Simulation summary

| crystal | symmetry | case | observed | theory | remark | calculated band-gap energy [eV] |
|---|---|---|---|---|---|---|
| AgCuFr2O4 | Amm2 | +3% uniaxial deformation along [100] | - | GGA-PBEsol | - | 0.93 |
| AlAuLa | Imm2 | at the lattice parameters of LaZnAl | - | HSE06 hybrid DFT | - | 0.00 |
| L12 Cu3Fe | - | - | - | PBEsol+DMFT | not the ground state | 0.00 |
| AlInPAs | Cc | - | - | r2SCAN50 | - | 4.19 |
| Sr2Au2AsPO8 | Amm2 | - | - | HSE06 hybrid DFT | - | 2.81 |
| ZnK2S2 | Ibam | - | optical gap 3.9 eV (powder, diffuse reflectance) | GGA-PBEsol | - | 2.70 |
| SnPb2S2Te | P-3m1 | +1.2% uniaxial deformation along [0001] | - | r2SCAN meta-GGA | - | 0.39 |
| Mo4Ir3Pt | Fmm2 | - | - | HSE06 hybrid DFT | - | 0.00 |
| Ag2MgGeS4 | I-4 | - | - | HSE06 hybrid DFT | - | 2.43 |
| Pt5PdCo2 | I4/mmm | - | - | HSE06 hybrid DFT | - | 0.00 |
| zinc-blende BP | - | -2.4% uniaxial deformation along [001] | unstrained BP (F-43m): band gap 2.2 eV (powder, optical spectroscopy) | GGA-PBEsol | - | 0.66 |
| La2YO3 | P-3m1 | - | - | HSEsol+SOC | - | 0.00 |
| Bi3In2SbTe2 | P1 | - | - | r2SCAN-L | - | 0.00 |
| Cu2HgGeS2Te2 | Fmm2 | +1.6% biaxial strain in the (010) plane, other dimensions held | - | HSE06 hybrid DFT | doubtful | 0.59 |
| GaBNP | P3m1 | - | - | Hartree-Fock | - | 7.97 |
| ordered Ga0.2Al0.8As | I-4m2 | - | - | r2SCAN meta-GGA | - | 1.79 |
| W2SiGe | Pmmm | on the lattice of Ti2SiGe | - | HSE06 hybrid DFT | - | 0.00 |
| SrLaAgSn | F-43m | - | - | AM05 | - | 0.00 |
| Ag2CaSeTe | P3m1 | at the lattice parameters of SrAg2SeTe | - | HSE03 | - | 0.96 |
| Cu2AgTi | Fm-3m | - | - | HISS+SOC | - | 0.00 |
| Ba3SrGe2Se8 | Pm | - | - | r2SCANh | - | 2.51 |
| Sc2GeSi2 | P4/mbm | - | - | HSEsol | - | 0.00 |
| Sr2GeO4 | Fddd | - | - | RS-DDH | - | 6.61 |
| Co4MoTi5 | P4/mmm | biaxially strained by -1.5% in the (110) plane | - | r2SCAN meta-GGA | - | 0.00 |